| Crystal | Space group | Case | Method | Remark | Formation energy [eV per atom] | expt. |
|---|---|---|---|---|---|---|
| Hf2TiSe3Te3 | Cm | - | PBE+D3(BJ) | - | -1.01 | - |
| Li3Cd | Fm-3m | - | DFT (PBEsol) | - | -0.16 | - |
| SnSeS | Imma | - | PBE+D3(BJ) | doubtful: it includes the strain energy of another functional's geometry | -0.44 | - |
| CdI2-type SnSe2 | - | nanosheet, 1 monolayer | PBE+D3(BJ) | - | -0.27 | - |
| LaLuO3 | P3m1 | - | DFT (PBEsol) | - | -3.51 | - |
| BiSbSe3 | Cc | - | rSCAN | doubtful: it includes the strain energy of another functional's geometry | -0.26 | - |
| SnGeSSe | Pmn21 | - | DFT-LDA | doubtful: it includes the strain energy of another functional's geometry | -0.37 | - |
| TaSiAs | P4/nmm | - | DFT-LDA | doubtful: it includes the strain energy of another functional's geometry | -0.58 | - |
| alpha-Si3N4 | - | - | revPBE | doubtful: it includes the strain energy of another functional's geometry | -1.05 | formation enthalpy = -828.7 kJ/mol (powder, 298.15 K, fluorine combustion calorimetry) |
| Bi2SeTe2 | R3m | nanosheet, 1 monolayer | rev-vdW-DF2 | - | -0.19 | - |
| HfWN2 | P-6m2 | - | revPBE | doubtful: it includes the strain energy of another functional's geometry | -0.87 | - |
| TaVN2 | P-6m2 | - | PET-MAD-S 1.6 (machine-learned potential) | - | -1.35 | - |
| ordered Hg0.5Zn0.5Te | R3m | - | DFT (PBE) | - | -0.29 | - |
| MoSeTe | R3m | - | MACE-MPA-0+D3(BJ) (machine-learned potential) | - | -0.47 | - |
| ordered InTe0.5S0.5 | P3m1 | - | r2SCAN+D3(BJ)-ATM | - | -0.56 | - |
| SiCO4 | Cc | - | PBE+D3 | doubtful: it includes the strain energy of another functional's geometry | -1.74 | - |